Formula; Symmetry; System; Method; Result; observed
Cs₂MgP₂O₆; R-3m, #166; -; the Bethe-Salpeter equation (on r2SCAN's bands); "BSE binding energy of the lowest singlet exciton 0.765 eV; energy spacing from the lowest singlet exciton (S1) to the first nondark one 0.000 meV; exciton singlet–triplet splitting 848.2 meV"; -
NbRu; P4/mmm; -; r2SCAN, from the Fermi surface; mean plasma energy ħω_p 6.58 eV; -
K₃Cu₅Se₅(001); C222₁, #20; -; r2SCAN+rVV10; vacuum work function 2.04 eV; -
BiGe₂O₆(11-22); P-31m, #162; -; r2SCAN+rVV10; vacuum work function 6.49 eV; -
Nb₅BeSi₂; I4/mcm, #140; -; r2SCAN; V/N 15.8 Å3/atom; -
Li₂ScZrSb₈O₁₅N; C2, #5; -; r2SCAN+rVV10; E_f -1.88 eV/atom; -
ZrBeB; P6₃/mmc, #194; -; r2SCAN; room-temperature resistivity 14.1 μΩ-cm; -
boron monophosphide (BP); P6₃/mmc, #194; -; r2SCAN+rVV10; V/N 17.6 Å3/atom; BP (F-43m): volume 11.68 Å³/atom (diffraction)
ScTiBe10; P6/mmm; -; r2SCAN; net spin moment 0.00 μB/atom; -
V₂P₂O₇; C2/m, #12; -; r2SCAN+U; "modulus of rigidity (G) 67 GPa; Young's modulus 173 GPa"; -
Sc₃GaN; Pm-3m, #221; -; anisotropic Eliashberg theory in r2SCAN; anisotropic Eliashberg Tc (r2SCAN, with any spin-orbit correction) 0.0 K; -
AlB2-type calcium disilicide(11-20); -; -; r2SCAN; γ_surf 0.45 J/m2; -
CuPdO₃; P-1, #2; -; r2SCAN+U; "mass density 6.87 g cm⁻³; formation energy ΔEcp relative to the most competing phases 25 meV per atom"; -
Y₃Se₄; Pm-3m, #221; -; r2SCAN+rVV10, from the Fermi surface; mean plasma energy ħω_p 3.73 eV; -
KCu₃O₄; P4/mmm, #123; -; r2SCAN+U; "maximum local moment m_max 0.62 μB; magnetic polarization J 0.00 T; E(lowest non-FM order) − E(FM) -191 meV per magnetic atom"; -
CuIn₇Se₁₀; P1, #1; -; r2SCAN; V/N 30.0 Å3/atom; -
MgHf₂N₂S₂; R-3m, #166; -; HSE06; calculated band gap Eg 2.55 eV; -
LaAlTeO6; P-6c2; -; r2SCAN, Reuss's bound at 300 K; BR (300 K, r2SCAN) 143.8 GPa; -
Mg₃As₂I₁₂; P2/m, #10; -; HSE06; calculated band gap Eg 2.75 eV; -
SrSn₂P₂; R-3m, #166; -; r2SCAN; V/N 26.2 Å3/atom; -
LiBeAs; P4/nmm, #129; temperature: 300; Boltzmann equation in r2SCAN; "direction-averaged lattice contribution to the thermal conductivity at 300 K from Boltzmann transport theory at the r2SCAN level 8.63 W m-1 K-1; r2SCAN phonon thermal conductivity κph in the direction of poorest heat conduction at 300 K 4.76 W m-1 K-1; r2SCAN anisotropy ratio (max/min) of the lattice thermal conductivity κL at 300 K 2.2; mean relative phonon linewidth at 300 K (r2SCAN) 3.0 %; Wigner coherence term as a fraction of the total lattice thermal conductivity at 300 K (r2SCAN, Boltzmann transport) 2.08 %"; -
Li₂HfTiRhIrGeSi; R3m, #160; temperature: 900, bands: hse06, carriers: holes, doping: 19; perturbation theory (r2SCAN); AMSET input high-frequency relative permittivity 16.5; -
Cs₂ZnSnTe₄; C2/c, #15; -; r2SCAN+rVV10; net spin moment 0.00 μB/atom; -
ZnSn₃O₇; Pmn2₁, #31; -; r2SCAN; B0 186 GPa; -